Computed values

LaCo4 in I4/mmm
functional: r2SCAN meta-GGA
enthalpy of formation: 0.06 eV per atom

Ag₉AlS₆ in P1, #1
functional: r2SCAN meta-GGA
enthalpy of formation: -0.32 eV per atom

CPbY₃ in Pm3̄m, #221
functional: r2SCAN meta-GGA
enthalpy of formation: -0.72 eV per atom

Ag₁₄CuZn in Amm2, #38
functional: r2SCAN meta-GGA
enthalpy of formation: 0.02 eV per atom

Sc2Pt3AuSi4 in P-4m2
functional: r2SCAN meta-GGA
enthalpy of formation: -0.87 eV per atom

InPt₃Si₄Sr₂ in P4̄m2, #115
functional: r2SCAN meta-GGA
enthalpy of formation: -0.81 eV per atom

Zr6AgBi in Fmmm
functional: r2SCAN meta-GGA
enthalpy of formation: -0.12 eV per atom

AuInNiY in F4̄3m, #216
functional: r2SCAN meta-GGA
enthalpy of formation: -0.50 eV per atom

half-Heusler TiNiPb in F-43m
functional: r2SCAN meta-GGA
enthalpy of formation: -0.30 eV per atom

Ge₂RuTi₂ in P4/mbm, #127
functional: r2SCAN meta-GGA
enthalpy of formation: -0.62 eV per atom

TaNiRhGa in I-4m2
functional: r2SCAN meta-GGA
enthalpy of formation: -0.49 eV per atom

Ga₃Mo₂Zn₉ in P3̄m1, #164
functional: r2SCAN meta-GGA
enthalpy of formation: -0.12 eV per atom

H₂I₃Pu in P1̄, #2
functional: r2SCAN+rVV10
enthalpy of formation: -0.90 eV per atom

RhTaTiV in P4mm, #99
functional: r2SCAN meta-GGA
enthalpy of formation: -0.42 eV per atom

AgRbS₄Y₂ in Cmcm, #63
functional: r2SCAN+rVV10
enthalpy of formation: -1.86 eV per atom

ordered Cs₁.₅RbNa₀.₅As in P3m1, #156
functional: r2SCAN+rVV10
enthalpy of formation: -0.41 eV per atom

La₂Ni₃OsSi₄ in P4̄m2, #115
functional: r2SCAN meta-GGA
enthalpy of formation: -0.78 eV per atom

CsIrO₈S₂ in C2/m, #12
functional: r2SCAN meta-GGA
enthalpy of formation: -1.42 eV per atom

Ga₃U in Pm3̄m, #221
functional: r2SCAN meta-GGA
enthalpy of formation: -0.40 eV per atom
measured: formation enthalpy -153 kJ/mol (298.15 K, liquid gallium solution calorimetry)

Cr3AlB4 in Pmmm
functional: r2SCAN meta-GGA
enthalpy of formation: -0.38 eV per atom

Ge₇Ru₃ in Im3̄m, #229
functional: r2SCAN meta-GGA
enthalpy of formation: -0.16 eV per atom

Ca₂GaPt₄Zn₃ in P4̄m2, #115
functional: r2SCAN meta-GGA
enthalpy of formation: -0.81 eV per atom

Cd2GeSe4 in I-4
functional: r2SCAN+rVV10
enthalpy of formation: -0.55 eV per atom

Ag₆Ca₃Sn₅ in Immm, #71
functional: r2SCAN meta-GGA
enthalpy of formation: -0.35 eV per atom